Q: What does PET-OMAD-S (machine-learned potential) give for Sn₂Si₅ [R3m]?
A: The elastic constant C44 is 29.44 GPa.

Q: What does DFT-PBE give for Au4Ag [C2/m] (+0.5% uniaxial strain along [010])?
A: The density of states within about 0.2 eV of the Fermi level is 0.273 states/eV per atom.

Q: What does DFT-PBEsol give for ordered Ge₀.₅Si₂.₅N₄ [I-4] (ε_biax = +2% in the (001) plane)?
A: The volume is 10.1 Å³/atom.

Task: estimate the DFT-PBEsol result for Mn₂CaPAs [P3m1] (under an applied pressure of 8 GPa).
Answer: calculated band gap 0.00 eV

Task: estimate the DFT-r2SCAN result for MoSi2-type AlAu₂.
Answer: volume 16.4 Å³/atom

Task: estimate the DFT-PBEsol result for HfCdNa₂O₄ [I-4m2] (under an applied pressure of 3 GPa).
Answer: calculated band gap 2.14 eV

Q: What does DFT-PBE give for NbO₄ [P4/mcc]?
A: The density is 4.819 g/cm³, the mean distance to the nearest neighbour is 1.624 Å, the lattice constant a is 4.464 Å, the lattice constant c is 5.427 Å and the mean distance from the O site to its 5 nearest neighbours is 2.114 Å.

Task: estimate the CHGNet 0.3.0 (machine-learned potential) result for ordered Sr₀.₅Ca₀.₅HfO₃ [P4/mmm] (under an applied pressure of 3 GPa).
Answer: volume 13.8 Å³/atom

Task: estimate the DFT-r2SCAN result for Hf2Ni2GeSi [Pmn21] (remark: doubtful: it includes the strain energy of another functional's geometry).
Answer: formation energy -0.83 eV/atom

Q: What does DFT-HSE06 give for rutile-type ZrO₂ [P4₂/mnm] (ε_biax = +2.4% in the (001) plane)?
A: The calculated smallest direct gap is 5.203 eV.
As measured, unstrained ZrO2 (monoclinic, P21/c) has a smallest direct gap of 5.3 eV (electron energy loss spectroscopy).

Q: What does PET-OMat-S (machine-learned potential) give for CoMnC₂O₆ [R-3]?
A: The lowest optical phonon at the zone centre (negative if imaginary) is 170.8 cm⁻¹.

Task: estimate the MACE-MPA-0 (machine-learned potential) result for TaTi₂C₂Si [P6₃mc] (ε_biax = +2.25% in the (0001) plane).
Answer: volume 12.5 Å³/atom